Simulation summary

DFT-PBEsol predicts that ZnMg2As2 (space group No. 156) has a median optical transition energy of 3.340 eV.
WC gives Ta2NbMo3 (space group C2/m) a theoretical energy band gap of 0.0 eV.
DFT-PBEsol gives Ba2KCsSb2 (space group No. 164) (1/1 superlattice) an average volume per atom of 39 Å^3/atom.
DFT-PBEsol gives A15 W3Si an E_form of -0.1 eV per atom.
rev-vdW-DF2 predicts that Ba4AgAuO4F2 (space group C2/m) has a theoretical energy band gap of 2.5 eV.
WC predicts that tetragonal silicon(IV) sulfide has an average volume per atom of 22 Å^3/atom. In experiments on it, the volume is 21.34 Å³/atom (diffraction).
HISS+SOC gives a two-dimensional structure of Co2AsTe2 (two monolayers stacked with a 180° twist, tellurium above cobalt) a D(E) averaged from about 0.2 eV below to about 0.2 eV above EF of 0.153 states/eV per atom.
DFT-PBEsol gives ZrTiTe2 (space group P-6m2) (4 + 4 superlattice) a D(E) averaged from about 0.4 eV below to about 0.4 eV above EF of 0.406 states/eV per atom.